Computed values

Task: estimate the PBEsol result for GaBAsSb (11-20) (R3m) (7.7-Å-thick slab).
Answer: mean distance to the nearest neighbour 2.188 Å, distance between the film's outermost nuclei 6.593 Å and shortest distance between two atoms 2.009 Å

Task: estimate the HSE06 result for 2H-SiC (10-10) (P6_3mc) (H-terminated 8.0 Å slab).
Answer: calculated smallest direct gap 4.223 eV
Measurements on bulk SiC (3C, F-43m) find a smallest direct gap of 6.0 eV (298 K).

Q: What does optB88-vdW give for a V_Si^{×} center (site 5 of 9) in ordered Ge0.1Si0.9 (P1) (calculated in a cell of 30 atoms)?
A: The calculated gap between filled and empty levels is 0.000 eV.

Q: What does PET-OMat-S+D3(BJ) (machine-learned potential) give for a nanosheet of ordered HfS0.5Se1.5 (C2/m) (1 ML)?
A: The cleavage energy is 0.40 J/m2.

Task: estimate the PBE result for tetragonal TlSe.
Answer: volume 30.5 Å³/atom
In experiments on TlSe (I4/mcm), the volume is 28.02 Å³/atom (diffraction).

Task: estimate the r²SCAN+D3(BJ) result for Sc2Ta2GaAs (110) (F222) (9.1-Å-thick slab).
Answer: work function 3.71 eV

Task: estimate the PBE result for a V_Nb^{×} center in ordered TiTa0.5Nb0.5Ru2 (P4/mmm) (calculated in a cell of 32 atoms).
Answer: mean outward shift of the defect site's first shell of neighbours -0.007 Å and largest shift of a host atom 0.096 Å

Q: What does PBEsol give for the (010) surface of Mn2GaB (Pmn21) (12.9 Å film)?
A: The net moment is 1.00 μB/atom.

Q: What does LDA give for the (10-10) surface of NiAs-type MgTe (P63/mmc) (7.2 Å film)?
A: The calculated band gap is 1.31 eV.
In experiments on bulk MgTe (phase not stated), the band gap is 3.49 eV.

Q: What does PBE give for the (010) surface of MnNiP (Pnma) (6.9 Å film) (remark: doubtful: it includes the strain energy of another functional's geometry)?
A: The surface energy is 1.93 J/m2.

Task: estimate the PBE result for Ag5CuSn2 (Pm).
Answer: density of states within about 0.4 eV of the Fermi level 0.257 states/eV per atom

Task: estimate the PBE result for ordered Hf0.5Zr0.5O2 (010) (P2_1/m) (3.6-Å-thick slab) (remark: doubtful: it includes the strain energy of another functional's geometry).
Answer: surface energy 0.90 J/m2

Q: What does PBEsol give for the (11-20) surface of InAl2P2As (P3m1) (8.0 Å film)?
A: The ionization energy is 5.48 eV.

Q: What does r2SCAN give for ordered VTa0.5Nb0.5O4 (C222)?
A: The mean distance from Ta to its 6 nearest neighbours is 1.983 Å.

Task: estimate the r2SCAN result for Pd4Au3Ag2In3 (010) (Imm2) (6.3-Å-thick slab).
Answer: calculated band gap 0.00 eV

Task: estimate the PBEsol result for a (001)-oriented film of TiMo (slab thickness ca. 10 Å, Miller indices {211} in the underlying cubic lattice, Al substitution at the outermost Ti positions).
Answer: calculated band gap 0.00 eV

Q: What does r2SCAN give for MnFeNi (Pmmm)?
A: The density of states within about 0.2 eV of the Fermi level is 0.993 states/eV per atom, the spin polarisation near the Fermi level is -3.51 % and the largest spin moment on one atom is 2.899 μB.

Q: What does PBEsol give for a Ga_Pb center in α-PbF2 (Pnma) (sublattice concentration 1/8)?
A: The calculated widest gap near the Fermi level is 2.386 eV and the calculated gap between filled and empty levels is 0.512 eV.
Experimentally, undoped PbF2 (cubic, Fm-3m) has a band gap of 5.0 eV.

Task: estimate the PBE result for a B_C center in V3CN2 (P-3m1) (sublattice concentration 1/4).
Answer: lattice constant a 2.918 Å, lattice constant c 7.236 Å, mean distance from the doped site to its 6 nearest neighbours 2.096 Å and change in volume per atom 0.594 %

Q: What does MACE-MPA-0 (machine-learned potential) give for ordered HfS0.5SeTe0.5 (Pm) (remark: doubtful: it includes the strain energy of another functional's geometry)?
A: The energy of formation is -1.27 eV/atom.

Task: estimate the optB88-vdW result for an As_Se center (site 7 of 7) in ordered NbWS0.5Se3.5 (Pm) (sublattice concentration 1/14).
Answer: density of states within about 0.4 eV of the Fermi level 0.435 states/eV per atom

Task: estimate the PBE+D3(BJ) result for a nanosheet of Sn2GeSSe5 (Cm) (1 ML) (remark: doubtful).
Answer: ionization energy 5.94 eV

Task: estimate the PBE result for Co (001) (Fm-3m) (5.2-Å-thick slab) (remark: doubtful: it includes the strain energy of another functional's geometry).
Answer: surface energy 2.53 J/m2
Experimentally, Co (Fm-3m) has a mean surface energy of 2.282 J/m² (high temperature, near melting point).

Q: What does PBE+rVV10L give for a nanosheet of tetragonal FeS (2L) (remark: doubtful)?
A: The work function is 4.91 eV.

Task: estimate the r2SCAN result for BN (110) (F-43m) (5.1-Å-thick slab).
Answer: ionization energy 6.71 eV

Task: estimate the PBE result for CoNiSi2 (010) (Pmc2_1) (11.7-Å-thick slab).
Answer: work function 4.18 eV

Q: What does B3LYP give for NaLaO2 (I4_1/amd)?
A: The calculated widest gap near the Fermi level is 4.940 eV and the calculated gap between filled and empty levels is 4.940 eV.

Task: estimate the PBE result for CsRb2Sn3Br9 (P-3m1) (remark: doubtful: the cell and its end members may not have kept one structure).
Answer: energy of mixing from CsSnBr3 and RbSnBr3 in the Pm-3m structure -0.341 meV/atom

Q: What does PBEsol give for a V_Al^{×} center (site 1 of 4) in Al6As3SbP2 (Cm) (relative to the pure elements, supercell of 36 atoms)?
A: The defect formation energy is 4.11 eV.

Task: estimate the PBEsol result for an Au_Rh center in Zr2Rh (I4/mcm) (sublattice concentration 1/8).
Answer: density of states within about 0.4 eV of the Fermi level 1.223 states/eV per atom

Task: estimate the r²SCAN+rVV10 result for Co2NiSi6 (I4/mmm).
Answer: density of states within about 0.2 eV of the Fermi level 0.226 states/eV per atom

Q: What does LDA give for the (10-10) surface of Cd3Zn3TeS2Se3 (P31m) (12.6 Å film)?
A: The ionization energy is 5.81 eV.